Simulation summary

At the HSE level, Pt4In3Ge (I4/mmm, No. 139) shows a calculated band gap of 0.00 eV.

According to HSEsol, C4H20B4Cl2N2O6 (P-1, No. 2) (at p = 0.5 GPa) has a calculated band gap of 5.30 eV.

At the HSE12 level, C7H8S (P21, No. 4) shows a calculated band gap of 5.10 eV.

According to HSE, ZnCN2 (R-3m, No. 166) (uniaxial strain ∥ [1-100]: +2%, transverse dimensions constant) has a calculated band gap of 3.33 eV. In experiments on unstrained ZnCN2 (I-42d), the band gap is 4.32 eV (indirect gap).

At the HSE level, Y4Hf3 (I4/mmm, No. 139) (biaxially strained by +3% in the (001) plane, cell otherwise fixed) shows a calculated band gap of 0.00 eV.

According to GFN1-xTB (tight binding), CSi5 (R32, No. 155) (-0.5% isotropic strain within the (0001) plane) has a calculated band gap of 0.27 eV.

At the HSE level, PbS (Cmcm) shows a calculated band gap of 1.56 eV. As measured, PbS (cubic, Fm-3m) has a band gap of 0.41 eV (298 K).

According to GW (G₀W₀@r2SCAN), GaAlAs2 (P3m1, No. 156) (in the GaAlP2 lattice) has a calculated band gap of 1.88 eV.

According to HSE, Mg3CdN2O (P4/mmm, No. 123) has a calculated band gap of 0.45 eV.

At the SCAN level, rutile RuO2 (-0.5% isotropic strain within the (110) plane) shows a calculated band gap of 0.00 eV. In the lab, unstrained RuO2 (rutile, P42/mnm) shows a band gap of 0 eV (metallic, no gap).

According to HSE, TlPbBr3 (Pnma, No. 62) has a calculated band gap of 3.28 eV.

According to GGA-PBEsol, ZnCdTe2 (R3m) has a calculated band gap of 0.71 eV.